We ran r²SCAN on the neutral Ti vacancy (V_Ti) in Ru1 Si1 Ti1 in Ima2 and found that its change in total cell magnetization due to one vacancy is 0.00 Bohr magnetons. When a neutral In vacancy in LaInO in P4/nmm is calculated with r²SCAN+rVV10, the change in total cell magnetization due to one vacancy is 0.00 Bohr magnetons. We ran r²SCAN+rVV10 on beta-BiFeO3 in Pnma and found that its largest local moment is 3.81 Bohr magnetons, its volume magnetization μ0M is 0.00 T and its magnetic energy difference ΔE = E_other − EFM (lowest-energy other order) is -271 meV per magnetic atom. When BiFeO3 (R3c) is measured, the ordered moment is 3.8 μB (for Fe, approximate) and the saturation magnetisation is 0.0146 T (nanostructure, 300 K, weak ferromagnetism, nanocrystalline film, from hysteresis loop). When the (10-12) surface of Ta5N6 in P63/mcm is calculated with r²SCAN (remark: on (10−12), with the saddle 1.11 eV below the gas), the r2SCAN activation energy for H2O dissociation from the gas phase is 0.00 eV. When Ge2 Pt5 Rb1 in P4/mmm is calculated with r²SCAN, the atomic volume is 21.5 Å3/atom. We ran r²SCAN, against HSE06's band edges on a Br interstitial defect (Br_i) in B9 Mg1 N1 in R-3m and found that its donor ionisation energy (EC − ED) is 0.47 eV, its acceptor level above the VBM is 1.96 eV and its depth of the defect's deepest level from the nearer band edge is 0.47 eV. When the (110) surface of Rh in Fm-3m is calculated with r²SCAN, the work function Φ is 4.49 eV. When it is measured, the work function is 4.86 eV (single crystal, (110) face, recommended value from a review of measurements). When an Au1 La3 N1(121) slab in Pnma is calculated with r²SCAN, the surface energy per unit area is 0.90 J/m2. When a Ge1 Te6 Ti1(001) slab in C2/m is calculated with r²SCAN+rVV10, the surface energy per unit area is 0.25 J/m2. We ran r²SCAN on Pd4Au3Bi in I4/mmm and found that its net magnetization is 0.00 Bohr magnetons per atom. When an O1 Sc2(001) slab in I4_1/amd is calculated with r²SCAN, the r2SCAN E_ads(H2, molecular) is -0.42 eV. When Ca1 Co1 O1 S1 in P6_3mc is calculated with HSE06, the calculated band-gap energy is 3.30 eV.